| compound | symmetry | measured | functional | energy of formation [eV per atom] |
|---|---|---|---|---|
| Pb3TeO4I2 | Amm2 | - | r2SCAN | -1.1 |
| ZrTi2Ru | P4/mmm | - | r2SCAN | -0.4 |
| La6Cu2Au | Immm | - | r2SCAN | -0.2 |
| La8PdAu2 | C2/m | - | r2SCAN | -0.5 |
| CmBN2 | R-3c | - | r2SCAN | -1.5 |
| Hf5Ge4 | Pnma | - | r2SCAN | -0.8 |
| PdCuAg2 | P4/mmm | - | r2SCAN | 0.0 |
| V12PtAl3 | Pmmm | - | r2SCAN | -0.3 |
| ScIr2 | P6_3/mmc | ScIr2 (Fd-3m): formation enthalpy = -199 kJ/mol (by direct synthesis calorimetry) | r2SCAN | -0.8 |
| Cu2GeTe2S | Imm2 | - | r2SCAN | -0.2 |
| Rb2NaCaBr5 | Cmc2_1 | - | r²SCAN+rVV10 | -2.0 |
| Sr3Lu(BO3)3 | R-3 | - | r2SCAN | -3.2 |
| Sr2Rh3PtSn4 | P-4m2 | - | r2SCAN | -0.7 |
| ZrPt4In | Cmcm | - | r2SCAN | -0.9 |
| Sr2Cu6Ge2P3 | I4/mmm | - | r2SCAN | -0.4 |
| anhydrous carnotite (KUVO6) | - | - | r2SCAN | -2.9 |
| Sc2Mo3Si4 | P2_1/c | - | r2SCAN | -0.7 |
| TaNbSn | I4mm | - | r2SCAN | -0.1 |
| PdAu2Zn3 | P4/mmm | - | r2SCAN | -0.3 |
| Mn3As7 | Im-3m | - | r2SCAN | 0.0 |
| AgCuF3 | C2/m | - | r²SCAN+U | -1.6 |
| Fe3Ni | Pm-3n | - | r2SCAN | 0.0 |
| CsTh2(PO4)3 | C2/c | - | r2SCAN | -3.1 |
| Zn2Cr5(PO4)6 | P-1 | - | r²SCAN+U | -2.4 |